formula, space group, theory, remark, result, observed
Sc-Ni-Cu compound Sc6Ni2Cu, "Immm, orthorhombic", DFT (r2SCAN), -, stiffness coefficient c11 115 GPa; stiffness coefficient c12 62.1 GPa; stiffness coefficient c13 55.5 GPa; stiffness coefficient c22 111 GPa; stiffness coefficient c23 64.5 GPa; stiffness coefficient c33 117 GPa, -
GeS2, I-42d, DFT (r2SCAN), -, stiffness coefficient c11 45.6 GPa; stiffness coefficient c12 -0.7 GPa; stiffness coefficient c13 24.9 GPa; stiffness coefficient c33 44.9 GPa; stiffness coefficient c44 28.1 GPa; stiffness coefficient c66 12.4 GPa, -
yttrium copper germanide (Y3Cu2Ge4), "C2/m, monoclinic", DFT (r2SCAN), -, electron occupation of the 4p subshell per germanium atom 3.1; band center ε_4p − EF of occupied Ge states -3.18 eV, -
silver plutonium chloride (Ag2PuCl6), "P2_1/c, monoclinic", r2SCAN+rVV10, -, electron effective mass 21.00 m_e, -
nickel tungsten oxide (NiWO4), "C2/m, monoclinic", r2SCAN+U, -, electron effective mass along the c axis 0.98 m_e; electron effective mass perpendicular to the bc plane 20 m_e; electron effective mass along [010] 22 m_e, -
Zr3PN6, "Cmc2_1, orthorhombic", DFT (r2SCAN), -, formation energy -1.37 eV/atom, -
Sc7CI12, "R3, rhombohedral", r2SCAN+rVV10, -, shortest Sc–C distance 2.29 Å; shortest Sc–I distance 2.85 Å, -
Ti-Au-In compound Ti2AuIn, "Pmmm, orthorhombic", DFT (r2SCAN), -, atomic volume 18.0 Å³ per atom, -
Sr4P2Se, Fd-3m, r2SCAN+rVV10 shifted to the HSE06 gap, -, absorption coefficient at 589 nm from direct transitions 0.31 per μm; theoretical maximum power conversion efficiency of a 0.5 μm thick solar cell from direct absorption 9.5 %, -
Ba-Pt-Au compound Ba6PtAu, "P-31c, trigonal", DFT (r2SCAN), -, incompressibility 14 GPa, -
Sc4BiSbSe2, "P2/m, monoclinic", DFT (r2SCAN), -, Vzz at the Bi nucleus -4.07 ×10²¹ V/m²; asymmetry parameter of the electric field gradient at Bi 0.29; modulus of the bismuth nuclear quadrupole coupling e²Qq/h 41.5 MHz; Bi NQR frequency ν_NQR (highest line) 6.87 MHz; Vzz at the Sb nucleus -0.68 ×10²¹ V/m²; asymmetry parameter of the electric field gradient at Sb 0.36, -
TiTa2Cr, P4/mmm, DFT (r2SCAN), -, Cr-site μ_spin magnitude (incl. SOC) 0.61 Bohr magnetons, -
magnesium hafnium molybdenum oxide (MgHfMoO6), "P4_2nm, tetragonal", r2SCAN shifted to the HSE06 gap, -, real part of the refractive index at 589 nm with the electric field perpendicular to c 2.42; c-axis refractive index at 589 nm 2.49, -
C9H15N5O3, "P-1, triclinic", r2SCAN+rVV10, -, conduction-band effective mass at 15° from [1−10] 2.8 m_e; effective mass of electrons at an angle of 16° to the normal of the ab plane 5.8 m_e; conduction-band effective mass at 5° from [110] 27 m_e, -
K3RhCl6, P21/c, r2SCAN+rVV10, -, stiffness coefficient c46 -2.0 GPa, -
rubidium strontium cadmium chloride (RbSrCdCl5), "C2/c, monoclinic", r2SCAN+rVV10, -, "hole effective mass at 8° from the c* axis 4.0 m_e; m*h,b 12 m_e; m* of holes at 8° from the a-axis 15 m_e", -
titanium tin phosphide (Ti5Sn2P2), "Cmce, orthorhombic", DFT (r2SCAN), -, imaginary part of the dielectric constant due to interband transitions at 0.5 eV 60; imaginary part of the dielectric constant due to interband transitions at 0.75 eV 53; imaginary part of the dielectric constant due to interband transitions at 1 eV 47; imaginary part of the dielectric constant due to interband transitions at 1.25 eV 33; imaginary part of the dielectric constant due to interband transitions at 1.5 eV 25; imaginary part of the dielectric constant due to interband transitions at 2 eV 17, -
Y-Cd compound YCd3, "Fm-3m, cubic", DFT (r2SCAN), -, atomic volume 22.7 Å³ per atom, volume 25.45 Å³/atom (diffraction)
cesium gold silicide (Cs2Au2Si), "C2/c, monoclinic", DFT (r2SCAN), -, formation energy -0.20 eV/atom, -
K2AgSbS4, "Pnn2, orthorhombic", r2SCAN+rVV10, -, avg. Bader vol. (K) 21.0 Å³; avg. Bader vol. (Ag) 23.0 Å³; avg. Bader vol. (Sb) 18.5 Å³; avg. Bader vol. (S) 31.7 Å³, -
CsTaSiS5, "P-1, triclinic", r2SCAN+rVV10 shifted to the HSE06 gap, -, refractive index at 589 nm nearly normal to the ac plane 2.57; principal index of refraction at λ = 589 nm with vibration direction 18° from c 2.74; refractive index for 589 nm light polarised at an angle of 17° to the a-axis 3.59, -
Sr-Pt-Al compound SrPt2Al2, "I4/mmm, tetragonal", DFT (r2SCAN), -, lightness (L*) 88; colour parameter a* -3; CIE b* 12; CIELAB chroma C* 13, -
Mg-Pt-Zn compound Mg5Pt4Zn4, "I4/m, tetragonal", DFT (r2SCAN), -, avg. Bader vol. (Mg) 6.3 Å³; avg. Bader vol. (Pt) 32.8 Å³; avg. Bader vol. (Zn) 13.9 Å³, -
Sc2HfNi4Ge2Si2, "Immm, orthorhombic", DFT (r2SCAN), -, N_3d(EF) of Sc in states/(eV·Sc atom) 0.53; N_5d(EF) of Hf in states/(eV·Hf atom) 0.83; N_3d(EF) of Ni in states/(eV·Ni atom) 0.64; N_4s(EF) of Ge in states/(eV·Ge atom) 0.015; N_4p(EF) of Ge in states/(eV·Ge atom) 0.19; N_3p(EF) of Si in states/(eV·Si atom) 0.36, -
Ga2Br2Cl, P-1, r2SCAN+rVV10, -, electron effective mass 0.76 m_e, -
Sc-Zn-Ga compound Sc2Zn2Ga3, "Cmcm, orthorhombic", DFT (r2SCAN), -, average QTAIM charge of Sc 1.53 e; average QTAIM charge of Zn -0.24 e; average QTAIM charge of Ga -0.85 e, -
barium iridium selenide (BaIr4Se8), "C2/m, monoclinic", DFT (r2SCAN), -, stiffness coefficient c11 138 GPa; stiffness coefficient c12 70.8 GPa; stiffness coefficient c13 68.8 GPa; stiffness coefficient c22 198 GPa; stiffness coefficient c23 56.0 GPa; stiffness coefficient c33 161 GPa, -
Hf-Cr-Zn compound HfCrZn4, "F-43m, cubic", DFT (r2SCAN), -, theoretical band gap 0.00 eV, -
PmCuPBr, "R-3m, rhombohedral", hybrid DFT (HSE06), 4f levels left out, theoretical lowest direct bandgap 1.81 eV, -
thallium manganese chloride (Tl5MnCl8), "Cmmm, orthorhombic", r2SCAN+U+rVV10, -, splitting between the top valence band and the next same-spin band 0.00 eV, -
SnGeO3, "P2_1/c, monoclinic", r2SCAN+rVV10, -, average QTAIM charge of Sn 1.46 e; average QTAIM charge of Ge 2.44 e; average QTAIM charge of O -1.30 e, -
yttrium iron ruthenium germanide (YFeRuGe2), "I-4m2, tetragonal", DFT (r2SCAN), -, ⟨μ_spin(Fe)⟩ including induced moments 3.01 Bohr magnetons, -